We ran HSE06@PBE on h-BN (P63/mmc) (+3% biaxial strain in the (0001) plane) and found that its calculated electronic band gap is 4.57 eV. In experiments on unstrained BN (hexagonal (h-BN), P63/mmc), the band gap is 5.8 eV (reflection).
When B1 ClLi (at 1.5 GPa) is calculated with GW (G₀W₀@PBE), the calculated direct band gap is 9.376 eV. In experiments on ClLi (Fm-3m) at ambient pressure, the optical gap is 8.6 eV (lowest absorption peak).
We ran DFT-PBE on TiW₂ (#65) (+0.75% biaxial strain in the (001) plane) and found that its d_max from Ti to its first coordination shell is 3.199 Å and its strain component in the direction normal to (001) is -0.846 %.
When Ba₂CeMoS₆ (#123) is calculated with WC, the calculated electronic band gap is 0.00 eV.